Computed values

- CuPt-ordered Ga2PAs (space group R3m), +1.5% uniaxial strain along [0001]: GFN1-xTB (tight binding) (remark: without LO-TO splitting) highest zone-center phonon 291 cm-1
- zinc-blende ZnTe: PBE (remark: without LO-TO splitting) highest zone-center phonon 168 cm-1 [measured: highest zone-centre phonon = 177 cm⁻¹ (zinc blende, single crystal, 300 K, off-resonance Raman)]
- w-aluminum nitride, under uniaxial strain of -0.75% in the [11-20] direction: PBEsol (remark: without LO-TO splitting) highest zone-center phonon 717 cm-1 [measured: AlN (F-43m): highest zone-centre phonon = 646 cm⁻¹ (film, infrared spectroscopic ellipsometry)]
- Ge2Si (space group P-3m1): GFN1-xTB (tight binding) (remark: without LO-TO splitting) highest zone-center phonon 328 cm-1
- Co2Cu (space group I4/mcm): PET-OMat-S (machine-learned potential) (remark: without LO-TO splitting) highest zone-center phonon 398 cm-1
- Au4Ag (space group C2/m): PET-OMAD-S (machine-learned potential) (remark: without LO-TO splitting) highest zone-center phonon 147 cm-1
- Ga3P2As (space group P3m1): LDA (remark: without LO-TO splitting) highest zone-center phonon 373 cm-1
- RuAl2 (space group Fddd), uniaxial ε_[100] = +2%, ε⊥ = 0: r2SCAN (remark: without LO-TO splitting) highest zone-center phonon 462 cm-1